DFT results

We ran DFT-r2SCAN on CrMn2Te3 (C2/m, #12) (remark: doubtful: it includes the strain energy of another functional's geometry) and found that its ΔHf is -0.4 eV atom⁻¹.

When ScB5N6 (P-6m2, #187) is calculated with DFT (LDA) (remark: doubtful: it includes the strain energy of another functional's geometry), the ΔHf is -0.4 eV atom⁻¹.

When Ir2ZnB2 (I4/mmm, #139) (-3.6% biaxial strain parallel to (001), zero out-of-plane strain) is calculated with DFT-PBE, the min. optical phonon freq. at Γ (imag. as negative) is 140.7 cm^-1.

We ran MACE-MPA-0 (machine-learned potential) on Y2GeSnO7 (Cm, #8) and found that its mean atomic volume is 15 Å³ per atom.

When Sc2PCl (Fmmm) (at 3 GPa) is calculated with DFT-r2SCAN, the mean atomic volume is 19 Å³ per atom.

When Li2RhGa (F-43m) is calculated with DFT-PBEsol, the ρ_calc is 5.885 g cm⁻³, the mean nearest-neighbor separation is 2.576 Å, the unit cell dimension a is 5.949 Å and the average Rh-site bond length (8 nearest neighbors) is 2.576 Å. In the lab, Li2RhGa (F-43m) shows a = 6.032 Å (diffraction).

When ordered Ge2.5Sn0.5N4 (I-4, #82) is calculated with HSE06@PBE, the calculated band gap Eg is 2.7 eV.

When In2O3 (Pnma, #62) is calculated with DFT-PBEsol (remark: doubtful: it includes the strain energy of another functional's geometry), the ΔHf is -1.5 eV atom⁻¹. In experiments on In2O3 (cubic, Ia-3), the formation enthalpy is -925.79 kJ/mol, or -1.919 eV/atom (298.15 K).